| Crystal | Space group | Functional | Remark | Result | observed |
|---|---|---|---|---|---|
| cubic Laves phase ZrCo2 | - | RPBE | doubtful: it includes the strain energy of another functional's geometry | formation energy -0.26 eV per atom | formation enthalpy = -107 kJ/mol (298 K, direct synthesis calorimetry) |
| Pt3CuAl4 | R3 | MACE-MPA-0 (machine-learned potential) | without LO-TO splitting | highest zone-center phonon 331 cm⁻¹ | - |
| Cu2ZnTiS4 | Pmn21 | r2SCAN | - | formation energy -0.92 eV per atom | - |
| Sr2TiSnO6 | I4/m | LDA | - | electron effective mass 0.58 electron masses | - |
| CdGeNSb | P3m1 | PET-OMat-S (machine-learned potential) | - | shear modulus (Hill average) 21.35 GPa; Young's modulus (Hill average) 56.61 GPa; elastic constant C11 99.89 GPa; elastic constant C12 37.18 GPa; elastic constant C13 26.36 GPa; elastic constant C33 107.0 GPa | - |
| anatase-type ZrO2 | - | r2SCAN | - | shear modulus (Hill average) 39.82 GPa; Young's modulus (Hill average) 111.5 GPa; energy relative to the rutile structure -13.80 meV/atom; Poisson's ratio (Hill average) 0.400; longitudinal speed of sound in a polycrystal 7.092 km/s | ZrO2 (monoclinic, P21/c): shear modulus = 96.3 GPa (polycrystal, 298 K); ZrO2 (phase not stated): Young's modulus = 205 GPa (298 K), Poisson's ratio = 0.31 (ceramic, sintered), longitudinal speed of sound = 7020 m/s (ceramic, sample density 5.70 g/cm3) |
| K6O2BrI | P4/mmm | PBEsol | - | electron effective mass 0.33 electron masses | - |
| InB7N8 | Cm | PBE+D3(BJ) | - | formation energy -0.88 eV per atom | - |